Ca₂Au₂Ga (C2/m, #12) / HSE12s / cell volume per atom 23.6 Å³/atom
CuSeO3 (P-1), at 4 GPa / CHGNet 0.3.0+D3(BJ) (machine-learned potential) (remark: not the ground state) / cell volume per atom 11.6 Å³/atom; vs experiment: CuSeO3 (P21/c) at ambient pressure: volume = 13.36 Å³/atom (diffraction)
SrPbFeTaO₆ (F4̄3m, #216) / PET-OMat-S (machine-learned potential) (remark: not the ground state) / cell volume per atom 12.6 Å³/atom
Sr₂LaHfO₆ (C2/m, #12) / MACE-MPA-0 (machine-learned potential) / cell volume per atom 16.1 Å³/atom
Al3PAs2 (Imm2), at 8 GPa / PET-OMat-S (machine-learned potential) / cell volume per atom 20.6 Å³/atom
LaRuZn (P6̄m2, #187) / DFT-PBEsol / cell volume per atom 20.9 Å³/atom
Li₂NaAuO (P4/mmm, #123) / DFT-HSE06 / cell volume per atom 14.7 Å³/atom
MgSe (R3m, #160), +0.8% uniaxial strain along [1-100] / DFT-PBEsol / cell volume per atom 26.2 Å³/atom